{"compound": "beta-GaAlO3", "system": "(100)-oriented surface, 17.7 Å thick layer", "method": "vdW-DF", "computed lowest direct band-gap energy E_dir [eV]": 3.103, "expt.": "GaAlO3 (alloy, R-3c): band gap 6.45 eV (film, XPS energy-loss onset)"}
{"compound": "In3Al2As4Sb", "space_group": "No. 8", "system": "(010)-oriented surface, 8.5 Å thick layer", "method": "HSE06+D3(BJ)", "computed lowest direct band-gap energy E_dir [eV]": 1.876}
{"compound": "ScGaAlN3", "space_group": "No. 44", "system": "(010)-oriented surface, 4.4 Å thick layer", "method": "HSEsol", "computed lowest direct band-gap energy E_dir [eV]": 3.002}
{"compound": "wurtzite aluminium nitride", "space_group": "No. 186", "system": "(10-10)-oriented surface, 5.4 Å thick layer", "method": "PBE0@PBE", "computed lowest direct band-gap energy E_dir [eV]": 4.556, "expt.": "bulk AlN (adamantine, P63mc): band gap 6.2 eV (300 K)"}
{"compound": "quartz (silicon(IV) oxide)", "space_group": "No. 154", "method": "HSE06@PBE", "computed lowest direct band-gap energy E_dir [eV]": 7.838, "expt.": "SiO2 (P42/mnm): optical gap 8.75 eV (single crystal, 290 K, optical absorption threshold)"}
{"compound": "trigonal Te", "space_group": "P3221", "method": "HSE06", "computed lowest direct band-gap energy E_dir [eV]": 0.861, "expt.": "band gap 0.34 eV (hexagonal)"}
{"compound": "GeBi2Se2Te2", "space_group": "No. 160", "method": "r2SCAN+rVV10", "computed lowest direct band-gap energy E_dir [eV]": 0.514}
{"compound": "silver gallate (AgGaO2)", "space_group": "No. 156", "system": "(11-20)-oriented surface, 6.3 Å thick layer", "method": "PBEsol", "computed lowest direct band-gap energy E_dir [eV]": 0.888, "expt.": "bulk AgGaO2 (Pna21): band gap 2.19 eV (powder)"}